When unstrained Ag5PS4Cl2 (Amm2) is measured, the volume is 21.53 Å³/atom (diffraction). DFT-PBE predicts that Ag5PS4Cl2 (Amm2) (-0.8% equibiaxial strain in (010)) has a volume of 22.0 Å³ per atom.

SevenNet-l3i5 (machine-learned potential) predicts that Ga3N2Sb (P6_3mc) has a formation energy of -0.09 eV per atom.

PW91 gives Hf2SnO6 (P-3m1) a hole mass (harmonic mean over directions) of 0.996 m_e.

PET-OMat-S (machine-learned potential) gives ordered Na0.5K0.5Cl (R-3m) a volume of 27.5 Å³ per atom.